DFT results

Calculations on La-doped wurtzite AlN with La on 16.7% of cation sites ((0001) thin film under +3% biaxial strain, one quasirandom Al₄₀La₈N₄₈ supercell) with r²SCAN (remark: not checked against measurements) yield a unit-cell parameter a of 3.348 Å and a c lattice parameter of 5.094 Å. Calculations on Heusler ScPd₂In with RPBE (remark: the lattice has imaginary phonons at 295 K in one or more functionals) yield an a-axis lattice constant of 6.651 Å. Calculations on calcium and silicon co-doped GaN, hexagonal BN-like polymorph with planarity enforced, 4.17% and 4.17% of cation sites respectively (fully relaxed, single Ga₄₄Ca₂Si₂N₄₈ SQS) with LDA (remark: not checked against measurements) yield a unit-cell parameter a of 3.301 Å and a c lattice parameter of 4.623 Å. With r²SCAN, we obtain for T2-phase Ta₅GeB₂ an a-axis lattice constant of 6.247 Å and a unit-cell parameter c of 11.612 Å. In the lab, Ta5GeB2 (I4/mcm) shows a = 6.239, c = 11.578 Å.